DFT results

[B3LYP] L12 Cu3Au (Pm-3m): formation enthalpy = -0.06 eV per atom [experimental value: formation enthalpy = -29 kJ/mol (320 K)]